DFT (LDA) predicts that NbMo2PtTe8 (P2/m) has a density of states within about 0.4 eV of the Fermi level of 0.707 states/eV per atom.
BEEF-vdW gives Y4Hf3Zr3O18 (Cm) (at 5 GPa) a hole mass (harmonic mean over directions) of 1.374 m_e.
DFT (PBEsol) predicts that Rb2TeO4 (No. 139) has an elastic constant C13 of 22.99 GPa, an elastic constant C33 of 76.08 GPa, an elastic constant C44 of 15.65 GPa, a Poisson's ratio (Hill average) of 0.253, a longitudinal speed of sound in a polycrystal of 4.510 km/s and a transverse speed of sound in a polycrystal of 2.594 km/s.
DFT (LDA) predicts that rhombohedral graphite (C) (R-3m) (+2% uniaxial strain along [0001]) has a volume of 9 Å³ per atom. In experiments on unstrained C (R-3m), the volume is 8.74 Å³/atom (diffraction).